Calculated properties

formula & space group & system & experiment & theory & result \\
\hline
AuIn2 & Cmce & - & - & r2SCAN meta-GGA & net magnetization 0.0 μ_B/atom \\
F8Sc2Sn & Cmc21 & - & - & r²SCAN+rVV10 & net magnetization 0.0 μ_B/atom \\
Cd2CrO6Sb & P21/c & - & - & GGA-PBE & net magnetization 0.3 μ_B/atom \\
Gd2GeIr & Amm2 & - & - & r2SCAN meta-GGA & formation energy -0.9 eV atom⁻¹ \\
O6Pb2TiV & Pmm2 & - & - & r²SCAN+U & formation energy -2.3 eV atom⁻¹ \\
Cu2HgCl4 & P-42m & - & - & HSE06 hybrid DFT & volume 25 Å^3/atom \\
AgAuS & Fddd & - & - & r²SCAN+rVV10 & volume 20 Å^3/atom \\
B6F5Li6Ti2 & R-3m & - & - & GGA-PBE & elastic shear modulus 72 GPa; Young's modulus E 175 GPa \\
NiMn2Cr2Se6 & R-3 & - & - & r2SCAN meta-GGA & volume 20 Å^3/atom \\
BaH6O3S & R3 & - & - & a learned potential, which relaxed it where DFT didn't & V (MLIP-relaxed) 12.23 Å^3/atom; MLIP formation energy of the MLIP-relaxed structure -1.281 eV atom⁻¹; ML-predicted energy above hull at the ML-relaxed geometry 80 meV/atom \\
Co8In4YZr3 & Pm-3m & double counting: fixed, kelvin: 600 & - & PBEsol+DMFT at 600 K with a fixed double counting & magnetic-ion character at the poorer band edge in DMFT, set to 0 if gapless or if a wide band determines the gap 0.0 % \\
Os2P2Y & I4/mmm & - & - & GGA-PBE & volume 16 Å^3/atom \\
2H-MoTe2 & P63/mmc & - & band gap = 0.88 eV (2H, 300 K, infrared measurement at ambient conditions) & DD-r²SCANH with spin-orbit coupling & theoretical bandgap energy 1.2 eV \\
CoSnF6 & R-3 & - & - & GGA-PBE & D_calc 4.14 g cm⁻³; decomposition energy (negative if stable) -73 meV/atom; cohesive energy 4.08 eV atom⁻¹ \\
HLu2NbO6 & P21 & - & - & r2SCAN meta-GGA & D_calc 7.60 g cm⁻³; decomposition energy (negative if stable) 131 meV/atom; cohesive energy 6.51 eV atom⁻¹ \\
Ta2Te6Zr & P-31m & - & - & r²SCAN+D4 & formation energy -0.6 eV atom⁻¹ \\
HgO4Tc & R-3 & - & - & r2SCAN meta-GGA & D_calc 4.37 g cm⁻³; decomposition energy (negative if stable) 50 meV/atom; cohesive energy 4.20 eV atom⁻¹ \\
Cu3FeMnS4 & I-42m & - & - & r2SCAN meta-GGA & theoretical Eg^dir 0.62 eV \\
F2H2NP & P21/m & - & - & r²SCAN+D4 & formation energy -1.3 eV atom⁻¹ \\
NaAg2Sb & I-42d & - & - & r²SCAN+rVV10 & volume 27 Å^3/atom \\
O6Sn2VW & P1 & - & - & r²SCAN+rVV10 & theoretical bandgap energy 0.6 eV \\
Cu5KS4 & Amm2 & NSP calculation & - & r2SCAN meta-GGA & formation energy -0.4 eV atom⁻¹ \\
B2O5SrZn & C2 & - & - & r2SCAN meta-GGA & volume 12 Å^3/atom \\
Li3S5ScTi & Cm & - & - & vdW-DF3-opt2 & formation energy -1.6 eV atom⁻¹ \\